Computed values

Compound  Space group  System  Theory  Result  expt.
K3BiAs6Se12  P-3  -  PET-OMAD-S+D3(BJ) (machine-learned potential)  volume 25.4 A^3/atom  -
Co2C  Pnnm  -  DFT (PBEsol)  lattice constant a 4.296 Å; b-axis lattice constant 4.317 Å; unit-cell edge length c 2.843 Å; ρ_calc 8.179 g cm⁻³; avg. NN distance rNN 1.878 Å  a = 4.465 Å (powder, on the paper's own axes), density = 7.67 g/cm³ (X-ray density)
Ti2FeAuCo2Al2  P-4m2  -  AM05  theoretical bandgap energy 0.00 eV  -
YPd5Se  P4/mmm  -1.5% uniaxial strain along [001]  r2SCAN meta-GGA  E_strain 0.844 meV/atom; uniaxial stress (+ tensile, − compressive) -1.164 GPa  -
RuIn2  P4/mmm  -  r²SCAN-L  volume 21.5 A^3/atom  -
ZrTiSe2S2  P2/m  -0.75% biaxial strain in the (100) plane  HSE06+D3  theoretical bandgap energy 0.61 eV  -
HfTi2C2  P3m1  at 5 GPa  DFT (PBEsol)  volume 12.6 A^3/atom  -
FeB  Pnma  spins parallel  DFT (PBEsol)  lattice constant a 5.315 Å; b-axis lattice constant 2.941 Å; unit-cell edge length c 3.958 Å; ρ_calc 7.157 g cm⁻³; avg. NN distance rNN 1.955 Å  FeB (Pnma): a = 5.51, b = 2.95, c = 4.06 Å (powder, room-temperature XRD, on the paper's own axes), density = 6.75 g/cm³
Rb2WClI2Br3  Fmm2  -0.5% uniaxial strain along [100]  DFT (PBEsol)  volume 33.0 A^3/atom  -
Cd7S5SeTe  R3m  -  r2SCAN meta-GGA  volume 21.8 A^3/atom  -
Al4GaSb5  I-4  -  HSE06 hybrid DFT  theoretical bandgap energy 1.68 eV  Al0.8Ga0.2Sb (alloy, F-43m): band gap = 1.49 eV (300 K, cast ingot, p-type 8.6e17 to 2.8e18 cm-3, optical)
Pd2AuIn  P4/mmm  -  PET-OMat-S (machine-learned potential)  volume 17.1 A^3/atom  -